Computed values

AsPdSe (P2₁3, no. 198), (110)-oriented surface, d_slab = 8.6 Å
functional: r2SCAN
work function: 5.2 eV

AsSe₃Tl₃ (R3m, no. 160), (11-20)-oriented surface, d_slab = 14.7 Å
functional: PBEsol
surface energy σ: 0.3 J/m²

HgN₂Si (R3m, no. 160), neutral Hg vacancy, 28-atom supercell
functional: TPSS
remark: doubtful
average DOS within approximately ±0.4 eV of the Fermi level: 0.260 states/eV per atom

gupeiite (Fe₃Si), (110)-oriented surface, d_slab = 7.8 Å
functional: WC
average DOS within approximately ±0.2 eV of the Fermi level: 0.856 states/eV per atom
electron spin polarization in an energy window around EF: -38.92 %
maximum spin magnetic moment on a single atom: 2.667 μB

PdTeSe (P3m1), I substituting for Te, 25% I
functional: PW91
average DOS within approximately ±0.4 eV of the Fermi level: 0.481 states/eV per atom

Ta2Mo2S5Te3 (Cm)
functional: PBE+D3(BJ)
remark: doubtful
average DOS within approximately ±0.4 eV of the Fermi level: 0.454 states/eV per atom

zinc-blende GaSb (F-43m, no. 216)
functional: PBE
cell parameter a: 6.216 angstrom
density: 5.296 g/cc
nearest-neighbor distance averaged over all atoms: 2.692 angstrom
avg. distance from Ga to its 4 NNs: 2.692 angstrom
experiment: a = 6.095 Å (sphalerite, 298 K), density = 5610 kg/m³ (zincblende, 298 K)

Mg2TiGeO6 (R3), Ga substituting for Ti, 1 in 4
functional: PBE+U
total magnetization of the cell: 1 μB
maximum spin magnetic moment on a single atom: 0.091 μB

GaO₃Sc (R3c, no. 161), (11-20)-oriented surface, d_slab = 7.7 Å
functional: PBEsol
surface energy σ: 1.4 J/m²

trirutile-type MgO₆Ta₂, (100)-oriented surface, d_slab = 4.7 Å
functional: LDA
calculated bandgap energy: 3.3 eV
experiment: MgO6Ta2 (P42/mnm): optical gap = 4.28 eV (at an unstated temperature, from the absorption edge in transmission, on a single crystal)

Ga₂SeTe (P3m1, no. 156)
functional: PBE+D3(BJ)
cell parameter a: 3.939 angstrom
unit-cell edge length c: 16.17 angstrom
density: 5.291 g/cc
nearest-neighbor distance averaged over all atoms: 2.517 angstrom
mean layer spacing: 8.084 angstrom

BrMoTe₄ (P-1, no. 2), sheet, 1 monolayer
functional: r2SCAN
directionally averaged hole effective mass (harmonic mean): 0.660 m_0

CGe₂Si (R3m, no. 160), (11-20)-oriented surface, d_slab = 3.5 Å
functional: PBE
electron affinity (EA): 4.1 eV

Al₂Nb₃Ru₆Ti (P-3m1, no. 164), (10-10)-oriented surface, d_slab = 11.3 Å
functional: r2SCAN
remark: doubtful: it includes the strain energy of another functional's geometry
surface energy σ: 2.8 J/m²

P₄Ta (P4/mmm, no. 123), (101)-oriented surface, d_slab = 8.1 Å
functional: AM05
work function: 4.5 eV

GePt₃ (C2/m, no. 12), (010)-oriented surface, d_slab = 3.9 Å
functional: PBEsol
nearest-neighbor distance averaged over all atoms: 2.396 angstrom
extent of the slab's atomic coordinates along the surface normal: 3.158 angstrom
minimum atomic pair distance r_min: 2.331 angstrom

Pt3Te2Se4, sheet
functional: PET-OMAD-S (machine-learned potential)
enthalpy of formation: -0.3 eV atom⁻¹

GaInSSe (R3m, no. 160), sheet, 1 monolayer
functional: LDA
remark: doubtful
electron affinity (EA): 4.0 eV

BNaPt₃ (P6/mmm, no. 191), neutral interstitial B, 30-atom supercell
functional: PBE
average DOS within approximately ±0.4 eV of the Fermi level: 0.254 states/eV per atom

CNNbTa (P3m1, no. 156)
functional: LAK
average DOS within approximately ±0.4 eV of the Fermi level: 0.378 states/eV per atom

C₂NbSi (R3m, no. 160)
functional: PET-OMat-S (machine-learned potential)
wavenumber of the lowest-lying optical phonon at the Brillouin zone centre (negative if imaginary): 150.1 1/cm

Mg₂N₄SiSn (I-4, no. 82), In substitutional on Si, sublattice concentration 1/4
functional: PBEsol
calculated widest gap in the density of states around EF: 1.698 eV
calculated highest occupied to lowest unoccupied eigenvalue gap: 0.000 eV

NaS₂Y (R-3m, no. 166), Bi substitutional on Y, sublattice concentration 1/7
functional: PBEsol
remark: doubtful: it includes the strain energy of another functional's geometry
substitutional energy: 4.6 eV

hcp Cu, (0001)-oriented surface, d_slab = 4.1 Å
functional: PBE
average DOS within approximately ±0.2 eV of the Fermi level: 0.356 states/eV per atom

Mo₂NbW₂ (Fmmm, no. 69)
functional: PBE
N(EF): 0.480 states/eV per atom

α-Ti (P63/mmc), (0001) surface, 20.4 Å film
functional: PBE
work function: 4.5 eV
experiment: work function = 4.45 eV (hcp, (0001) face)

AgPt (P-6m2, no. 187), (11-20)-oriented surface, d_slab = 5.6 Å
functional: PBEsol+SOC
work function: 4.7 eV

AgNi (R-3m, no. 166), (10-10)-oriented surface, d_slab = 3.9 Å
functional: PBEsol
nearest-neighbor distance averaged over all atoms: 2.458 angstrom
extent of the slab's atomic coordinates along the surface normal: 2.571 angstrom
minimum atomic pair distance r_min: 2.287 angstrom

Hf₃S₅Se, sheet
functional: r2SCAN
valence band maximum below the vacuum level: 7.1 eV

CdO₃Zn₂ (P3m1, no. 156), neutral O vacancy (site 1 of 6), vs. pure elements, 36 atoms/cell
functional: PBE
ΔEf: 1.9 eV

Cl₆CrMnTl₂ (P4/mmm, no. 123), O substitutional on Cl (next to 2 Cr), 16.7% O substitution
functional: PBE
average DOS within approximately ±0.4 eV of the Fermi level: 0.251 states/eV per atom
total magnetization of the cell: 8 μB
maximum spin magnetic moment on a single atom: 4.198 μB

SnSiO4 (Cmmm), (010) surface, 6.4 Å film
functional: PBEsol
electron affinity (EA): 5.9 eV